Calculated properties

We ran HSEsol on Zn$_{16}$Ge$_{15}$Sb$_{32}$Te (space group P$\bar{4}$) and found that its volume per atom is 28.3 Å³ per atom. When NiP2 (C2/c) is measured, the volume is 14.50 Å³/atom (diffraction). When monoclinic NiP2 (space group C2/c) is calculated with r2SCAN+rVV10, the volume per atom is 14.5 Å³ per atom. We ran r2SCAN+rVV10 on K$_2$Ti(OH)$_6$ (space group R$\bar{3}$) and found that its volume per atom is 9.6 Å³ per atom. We ran r2SCAN+U on Ba$_5$VMo$_4$O$_{20}$ (space group P$\bar{1}$) and found that its volume per atom is 16.7 Å³ per atom. When pyrochlore iridate Y$_2$Ir$_2$O$_7$ is calculated with DFT-r2SCAN, the volume per atom is 11.9 Å³ per atom. When LiHg (Pm-3m) is measured, the volume is 17.76 Å³/atom (diffraction). We ran DFT-r2SCAN on B2 LiHg and found that its volume per atom is 17.9 Å³ per atom. When Sn$_2$GeO$_6$ (space group Pnnm) is calculated with DFT-r2SCAN, the volume per atom is 11.1 Å³ per atom. When Li$_{11}$Ti$_{24}$N$_{36}$ (space group Cmm2) is calculated with DFT-r2SCAN, the volume per atom is 9.4 Å³ per atom.